First-principles data

1. C6 Hf5 Nb1 in C2/m, +1.2% biaxial strain in the (001) plane: r²SCAN electronic density of states near the Fermi level (within about 0.4 eV) 0.166 states/eV per atom, energy relative to the unstrained structure 6.268 meV atom⁻¹, mean in-plane normal stress in the tension-positive convention 6.885 GPa
2. PbSi5C5Sn in Pm: GGA-PBEsol E$_{form}$ 0.21 eV per atom
3. La5Sn3 in P63/mcm: r²SCAN E$_{form}$ -0.82 eV per atom
4. θ-alumina: HSE06@PBE computed minimum direct band gap 6.572 eV; vs experimental value: Al2O3 (α, R-3c): band gap = 8.7 eV (single crystal)
5. HgZnSeTe in R3m, -3% biaxial strain in the (10-10) plane, other dimensions held: r²SCAN mean nearest-neighbour distance 2.505 Å, shortest Se–neighbor distance in the first coordination shell 2.398 Å, first-shell Se bond distance (max.) 2.643 Å
6. WC-type molybdenum mononitride in P-6m2, +2% uniaxial strain along [1-100]: GGA-PBEsol frequency of the lowest Γ-point optical mode (negative values denote imaginary frequencies) 487.0 1/cm
7. La1 O1 P1 Zn1 in P4/nmm: HSE06@PBE computed energy gap 1.48 eV; vs experimental value: band gap = 1.5 eV (approximate)
8. K1 Li1 Te1 in P4/nmm, +3% biaxial strain in the (001) plane, other dimensions held: r2SCAN+D3(BJ) energy relative to the unstrained structure 8.148 meV atom⁻¹, mean in-plane normal stress in the tension-positive convention 1.410 GPa
9. Cd1 S5 Sn4 in I4/mmm, +1.5% biaxial strain in the (001) plane: vdW-DF-C09 energy relative to the unstrained structure 4.761 meV atom⁻¹, mean in-plane normal stress in the tension-positive convention 2.063 GPa
10. Cu1 Ni2 Ru1 in P-6m2: r²SCAN electronic density of states near the Fermi level (within about 0.2 eV) 1.025 states/eV per atom, average electron speed at the Fermi level 3.368 10⁵ m/s
11. Co1 Fe3 Ni5 Pt3 in Pmm2, -0.75% biaxial strain in the (001) plane: GGA-PBE a 3.660 Å, b-axis lattice constant 3.667 Å, cell length c 11.08 Å, mass density 12.35 g/cc, mean nearest-neighbour distance 2.556 Å, shortest Fe–neighbor distance in the first coordination shell 2.491 Å
12. Al2 Ga1 P3 in Cc, +3.6% biaxial strain in the (010) plane: GFN1-xTB (tight binding) volume 22.9 A^3/atom
13. Al2 In3 N2 Sb3 in Imm2: PET-OMat-S (machine-learned potential) volume 24.2 A^3/atom
14. Pd1 Pt1 Si2 in P2$_{1}$/m, -1% biaxial strain in the (001) plane: GGA-PBEsol first-shell Si bond distance (max.) 2.787 Å, lattice strain Δd/d$_{0}$ of the (001) planes 1.010 %
15. Cr1 S4 Ta1 in P-6m2: rev-vdW-DF2 E$_{form}$ -0.96 eV per atom
16. Al3 In2 N9 Sc3 Y1 in P31m: r²SCAN computed minimum direct band gap 2.420 eV
17. tungsten sulfoselenide, nanosheet, +0.75% uniaxial strain along a shortest lattice vector: LAK harmonic average of the effective mass of holes over crystal directions 0.416 m_0
18. strontium magnesium tungstate in I4/m, +1% biaxial strain in the (001) plane: GGA-PBE frequency of the lowest Γ-point optical mode (negative values denote imaginary frequencies) -53.29 1/cm
19. BeZn3S4 in P3m1, -2% biaxial strain in the (11-20) plane: PBE0@PBE computed energy gap 4.67 eV
20. Eu3 Ge2 Pd4 Si2 in Immm: PBE+U largest local magnetic moment (spin contribution) 6.720 Bohr magnetons
21. Fe3 Pt1 in P2/m: optB88-vdW electronic density of states near the Fermi level (within about 0.2 eV) 0.734 states/eV per atom, average electron speed at the Fermi level 3.588 10⁵ m/s, spin polarization near the Fermi level -56.88 %, largest local magnetic moment (spin contribution) 2.766 Bohr magnetons; vs experimental value: Fe3 Pt1 (Pm-3m): ordered moment = 2.7 μB (for Fe)
22. Pb2ZrTiO6 in I4mm, +2% biaxial strain in the (001) plane, other dimensions held: PET-OMAD-S (machine-learned potential) energy relative to the unstrained structure 10.22 meV atom⁻¹, mean in-plane normal stress in the tension-positive convention 5.838 GPa
23. K1 Li1 Nb1 O6 Ta1 in R3: LDA (remark: doubtful: the result may have an error that comes from the set-up or the analysis) electron band mass 1.32 m_0
24. SnGeSi2O8 in Pm: rigid-ion Morse (force field) (remark: without LO-TO splitting) ω$_{max}$(Γ) 969 1/cm
25. berlinite (AlPO4) in P3121, at 10 GPa: r2SCANh computed energy gap 7.86 eV; vs experimental value: AlPO4 (phase not stated) at ambient pressure: optical gap = 8.1 eV
26. Ag2 Al8 Pt1 Ru1 in C2: GGA-PBEsol electronic density of states near the Fermi level (within about 0.4 eV) 0.456 states/eV per atom
27. Ag3 Sn2 Zn3 in Pm, -0.5% biaxial strain in the (010) plane: r²SCAN (remark: doubtful: the cell may not be fully relaxed) shortest Sn–neighbor distance in the first coordination shell 2.875 Å, first-shell Sn bond distance (max.) 3.268 Å
28. Br1 Cl1 Li6 O2 in P4/mmm: LDA (remark: without LO-TO splitting) ω$_{max}$(Γ) 598 1/cm
29. NaTmO2 in I41/amd: GGA-PBE largest local magnetic moment (spin contribution) 1.822 Bohr magnetons
30. Cd2 H2 O5 Si1 in Imm2: HSE06@PBE computed energy gap 3.91 eV
31. hafnium silicate in P6$_{3}$mc: HSE06@PBE computed energy gap 6.40 eV; vs experimental value: HfSiO4 (amorphous): band gap = 6.0 eV
32. W3MoS6Se2 in P3m1, +3% uniaxial strain along [11-20], other dimensions held: MACE-MPA-0+D3(BJ) (machine-learned potential) energy relative to the unstrained structure 11.77 meV atom⁻¹, applied uniaxial stress (σ > 0 for tension) 6.512 GPa